Calculated properties

Within SevenNet-l3i5 (machine-learned potential), SrPbTi2O6 [Pmm2] is found to have a volume of 14.0 Å³ per atom.
Mo₂SSe₂Te [P3m1] was studied in HSE06+D3(BJ)-ATM, where its calculated smallest direct gap equals 1.219 eV.
Within GGA-PBE, Mo₅Ge₃ [I4/mcm] is found to have a density of states within about 0.4 eV of the Fermi level of 0.683 states/eV per atom.
Within GGA-PBEsol, HZO [P2₁] ((001) in-plane biaxial strain of +1.2%) is found to have an energy relative to the unstrained cell of 4.040 meV/atom and a mean in-plane stress, positive in tension of 5.102 GPa.
monoclinic zirconia (ε_[010] = -0.75%, uniaxial) was studied in r²SCAN, where its electron effective mass equals 1.65 electron masses.
Within GGA-PBE, a sheet of SnSe2 (+1.2% biaxial strain in its plane) is found to have an ionization energy of 6.15 eV.
Within LDA, an ultrathin sheet of ferric chloride (remark: doubtful) is found to have an electron effective mass of 1.26 electron masses.
HfWTe8 [P422] was studied in MACE-MPA-0 (machine-learned potential), where its elastic constant C44 equals 19.56 GPa.
TaMn₂Si₂ [Pbcm] was studied in GGA-PBE, where its formation energy equals -0.48 eV per atom.
Al₂GaInSb₄ [P1] (P1 chemical order, 50% hetero-pairs) was studied in LAK (remark: doubtful: it includes the strain energy of another functional's geometry), where its formation energy equals -0.25 eV per atom.
Within GGA-PBEsol, Al₆WTa [P4/mmm] (remark: without LO-TO splitting) is found to have a highest zone-center phonon of 370 cm⁻¹.
Hf2ZrAl [Pmm2] (+1.6% biaxial strain in the (010) plane) was studied in PET-MAD-S 1.6 (machine-learned potential), where its volume equals 21.4 Å³ per atom.
ZnMnOTe [P3m1] was studied in GGA-PBE, where its magnetic moment equals 1.25 μB per atom.
Within GGA-PBEsol, W₂GaCuO₈ [C2/c] ((100) in-plane biaxial strain of +1%) is found to have a hole mass (harmonic mean over directions) of 2.043 m_e, an energy relative to the unstrained cell of 1.623 meV/atom and a mean in-plane stress, positive in tension of 2.684 GPa.
MgCd₂Se₃ [I-4m2] was studied in GGA-PBEsol (remark: doubtful), where its static dielectric constant equals 9.6.
Within PBE0@PBE, InGa₂Sb₂As [P3m1] (external pressure of 6 GPa) is found to have a calculated band gap of 1.63 eV.
Within CHGNet 0.3.0 (machine-learned potential), yavapaiite-type BaGeP₂O₈ [C2/m] ([100] axis strained by -3%, remaining dimensions unchanged) is found to have an energy relative to the unstrained cell of 3.791 meV/atom and a uniaxial stress, positive in tension of -3.063 GPa.
ZrHfBa₂O₆ [P4/mmm] was studied in SevenNet-l3i5 (machine-learned potential), where its formation energy equals -3.31 eV per atom.
Within GGA-PBEsol, an ultrathin sheet of niobium diselenide (uniaxial ΔL/L0 = +0.5% along the in-plane direction orthogonal to a shortest lattice vector) is found to have a density of states within about 0.2 eV of the Fermi level of 0.902 states/eV per atom.
Within r²SCAN, VTi₂CrC₄ [C2/m] ((100) in-plane biaxial strain of -1.6%) is found to have a longest distance from Ti to its first shell of neighbours of 2.124 Å and a strain normal to the (100) plane of 0.921 %.
Within GGA-PBEsol, Ni₅PtFeMn [Immm] (ε_[001] = -1%, uniaxial) is found to have a magnetic moment of 1.20 μB per atom.
Within GGA-PBEsol, strontium stannate [I4/mcm] (lattice parameters set to SrTiO₃ values) is found to have a calculated band gap of 2.86 eV. Experiment gives unstrained SrSnO3 (orthorhombic perovskite, Pnma) a band gap of 4.27 eV (indirect).
2H-SiGe was studied in GGA-PBEsol, where its hole mass (harmonic mean over directions) equals 0.167 m_e.
ZrCe₃O₈ [P4/mmm] (initial space group P4/mmm) was studied in PBE+U, where its volume equals 13.0 Å³ per atom.
PbCdTi₂ [Pmmm] ((001) in-plane biaxial strain of -1.5%) was studied in GGA-PBE, where its lattice constant a equals 3.038 Å, its lattice constant b equals 4.173 Å, its lattice constant c equals 6.159 Å, its density equals 8.834 g/cm³, its mean distance to the nearest neighbour equals 2.985 Å and its shortest distance from Pb to its first shell of neighbours equals 3.035 Å.
Within SevenNet-0+D3(BJ) (machine-learned potential), Al₂GaIn₄P₇ [R3m] (ε_[11-20] = -3%, uniaxial) is found to have an energy relative to the unstrained cell of 4.956 meV/atom and a uniaxial stress, positive in tension of -2.248 GPa.
GaIn₃Cd₂O₈ [R-3m] was studied in PW91 (remark: doubtful: it includes the strain energy of another functional's geometry), where its formation energy equals -1.51 eV per atom.
SnGeO₄ [I-4m2] (ε_[001] = -1.2%, uniaxial) was studied in rigid-ion Morse (force field), where its lowest optical phonon at the zone centre (negative if imaginary) equals 191.6 cm⁻¹.
AlGaLi₂O₄ [C2/m] ((001) in-plane biaxial strain of +2%) was studied in GGA-PBE, where its lattice constant a equals 9.979 Å, its lattice constant b equals 2.937 Å, its lattice constant c equals 4.966 Å, its density equals 4.061 g/cm³, its mean distance to the nearest neighbour equals 1.982 Å and its shortest distance from O to its first shell of neighbours equals 1.925 Å.
Within PBE+D3, trigonal tellurium [P3₁21] (ε_[11-20] = -1%, uniaxial) is found to have a volume of 33.7 Å³ per atom. As measured, unstrained Te (P3121) has a volume of 33.94 Å³/atom (diffraction).
rock-salt thallium chloride was studied in GGA-PBEsol, where its density equals 6.287 g/cm³, its mean distance to the nearest neighbour equals 3.164 Å, its lattice constant a equals 6.328 Å and its mean distance from the Cl site to its 6 nearest neighbours equals 3.164 Å. When it is measured, the density is 6.37 g/cm³ (NaCl structure). When TlCl (Fm-3m) is measured, a = 6.3 Å (film).
Within LDA, rock-salt magnesium telluride is found to have a calculated band gap of 0.33 eV. In experiments on MgTe (phase not stated), the band gap is 3.49 eV.